PET-OMAD-S (machine-learned potential) run on Mg₄Au₄Al₃Ga (P4̄3m) finished: bulk modulus = 74 GPa
optB88-vdW run on ReSeTe (Pm) finished: density of states within about 0.2 eV of the Fermi level = 0.303 states/eV per atom
HSEsol run on ZrRhAuZn (I4̄m2) (remark: doubtful: the average over energy may be far from the value at the Fermi level itself, and can even change the other way) finished: density of states within about 0.2 eV of the Fermi level = 0.199 states/eV per atom
r2SCAN+rVV10 run on Ba₂CuNiO₄ (C2/m), (001)-plane biaxial strain: -3%, cell clamped out of plane finished: largest spin moment on one atom = 0.559 μB, energy relative to the unstrained cell = 21.92 meV/atom, mean in-plane stress, positive in tension = -8.076 GPa
PBEsol+SOC run on ordered Sn₀.₄Si₀.₆ (R3̄m) finished: density of states within about 0.2 eV of the Fermi level = 0.029 states/eV per atom
HSE06 run on CdAl₄P₄S (R3m) finished: calculated band gap = 2.5 eV
PBEsol run on Li₆YLuP₄ (C2/m) finished: lowest optical phonon at the zone centre (negative if imaginary) = 96.53 cm⁻¹
MS0 run on Zn₂HgSnS₄ (Pmm2) (remark: doubtful: it includes the strain energy of another functional's geometry) finished: formation energy = -0.3 eV per atom
r2SCAN+rVV10 run on Ir2NiPt2 (R-3m) finished: density of states within about 0.2 eV of the Fermi level = 0.946 states/eV per atom, spin polarisation near the Fermi level = -9.82 %, largest spin moment on one atom = 1.051 μB
LDA run on CoCu₂Al₃ (C2/m) finished: density of states within about 0.4 eV of the Fermi level = 0.376 states/eV per atom
vdW-DF-C09 run on CdZn4S3Te2 (R3m), +1.5% biaxial strain in the (11-20) plane, other dimensions held finished: calculated smallest direct gap = 0.313 eV
LAK run on TiWRu₄Al₂ (P4/mmm) finished: formation energy = -0.8 eV per atom
r2SCAN run on AuCu₄ (I4/m) (remark: without LO-TO splitting) finished: highest zone-center phonon frequency = 209 cm⁻¹
r2SCAN run on AgCoSeS (Cm) finished: mean distance from S to its 4 nearest neighbours = 2.287 Å, mean distance from Se to its 4 nearest neighbours = 2.402 Å
SOGGA11 run on GaN, uniaxially strained by +2.4% along [11̄00] finished: volume = 12 Å³ per atom [measured: unstrained GaN (P63mc): volume = 11.52 Å³/atom (diffraction)]
MACE-MPA-0 (machine-learned potential) run on Gd₃As₂Bi (P3̄m1) (remark: without LO-TO splitting) finished: highest zone-center phonon frequency = 172 cm⁻¹
DSH run on Zr2SnGeO8 (Cmmm) finished: calculated smallest direct gap = 4.480 eV
PET-MAD-S 1.6 (machine-learned potential) run on SrLaSi₄ (I4̄m2) finished: bulk modulus = 61 GPa
HSE06 run on AgZn₂Ga (R3m) finished: bulk modulus = 72 GPa
HSE06 run on YNi₂GeSb (I4mm) finished: volume = 17 Å³ per atom
r2SCAN run on TiNb₂N (P4/nmm) (remark: without LO-TO splitting) finished: highest zone-center phonon frequency = 616 cm⁻¹
HSE06 run on HfTa₂Al₄ (I4/mmm) finished: lowest optical phonon at the zone centre (negative if imaginary) = 78.28 cm⁻¹
rev-vdW-DF2 run on Ti₅Ru (Cmmm), +3% strain along [100], no Poisson relaxation finished: density of states within about 0.2 eV of the Fermi level = 1.303 states/eV per atom
HSE06 run on ScRhCuMg (F4̄3m) (remark: without LO-TO splitting) finished: highest zone-center phonon frequency = 286 cm⁻¹
HSE06 run on Pt₄Zn₃Al (I4/mmm) finished: calculated band gap = 0.0 eV
PBEsol run on Mg3HfZr2N6 (C2/m) (remark: doubtful) finished: mean electron effective mass = 0.34 electron masses
Stillinger-Weber (force field) run on ordered HgS₀.₂₅Se₀.₇₅ (P4̄3m) finished: volume = 27 Å³ per atom
LDA run on InAlPSb (P4̄m2) finished: formation energy = -0.2 eV per atom
PET-OMAD-S (machine-learned potential) run on BaRh₂In (R3̄m) finished: volume = 25 Å³ per atom
B3PW91 run on SrBiBS₄ (C2/m) finished: calculated band gap = 3.0 eV
LDA run on TlSrSCl (R3m) finished: hole mass (harmonic mean over directions) = 0.571 m_e
HSE06 run on La₂AlTe (Cmcm) finished: lowest optical phonon at the zone centre (negative if imaginary) = 43.12 cm⁻¹